Calculated properties

Calculations on NbZrCN (P3m1) with PBEsol yield an orientationally averaged ρλ figure of merit of 21.62 10⁻¹⁶ Ω m², a bulk resistivity × MFP, basal plane of 29.19 10⁻¹⁶ Ω m², a ρ$_{0}$ × λ (∥ c) of 14.24 10⁻¹⁶ Ω m², a Poisson's ratio (Voigt–Reuss–Hill average) of 0.262, a v$_{L}$ (polycrystal) of 8.060 km/s and a v$_{t}$ (polycrystal) of 4.577 km/s.

With PBEsol, we obtain for VMoTiC$_{2}$ (R3m) an intrinsic resistivity at 300 K of 19.6 micro-ohm cm.

Calculations on CuBa$_{2}$O$_{2}$Cl (R-3m) (uniaxial strain ε = +1.5% along [0001]) with AM05 (remark: without LO-TO splitting) yield a highest phonon wavenumber at q = 0 (without LO–TO splitting) of 636 1/cm.

With PBEsol, we obtain for LiAu (P6$_{3}$/mmc) a near-Fermi-level density of states (DOS, window half-width ≈ 0.2 eV) of 0.242 states/eV per atom, a Drude ħω_p (rms average over x, y and z) of 5.728 eV, an ω$_{p}$ (basal plane) of 3.696 eV, a Drude plasma energy ħω_p along the c axis of 8.431 eV, an orientationally averaged ρλ figure of merit of 15.41 10⁻¹⁶ Ω m² and a bulk resistivity × MFP, basal plane of 30.02 10⁻¹⁶ Ω m².

With r²SCAN+D3(BJ), we obtain for ordered Mg$_{0.5}$Zn$_{0.5}$O (R-3m) (+1.5% biaxial strain parallel to (0001)) a cell volume per atom of 9.6 Å3/atom.

With EAM (force field), we obtain for AgAl (P3m1) (remark: doubtful: it relaxed to a cell whose proportions differ from the given one's by over 8%) a cell volume per atom of 16.9 Å3/atom. Experiment gives AgAl (R-3m) a volume of 17.18 Å³/atom (diffraction).

With PET-OMAD-S (machine-learned potential), we obtain for Al3AsSb2 (P3m1) (-3% uniaxial strain along [0001]) a cell volume per atom of 26.5 Å3/atom.

With PET-OMAD-S (machine-learned potential), we obtain for elemental silicon-II an elastic constant C$_{44}$ of 56.48 GPa, a Poisson's ratio (Voigt–Reuss–Hill average) of 0.318, a v$_{L}$ (polycrystal) of 7.474 km/s, a v$_{t}$ (polycrystal) of 3.860 km/s and a Debye characteristic temperature from elastic data of 521.2 K. In experiments on Si (Fd-3m), the longitudinal speed of sound is 8430 m/s, or 8.43 km/s, the transverse speed of sound is 5.5 km/s and the Debye temperature is 640 K (bulk value). In experiments on Si (diamond, Fd-3m), the Poisson's ratio is 0.27 (single crystal, 300 K).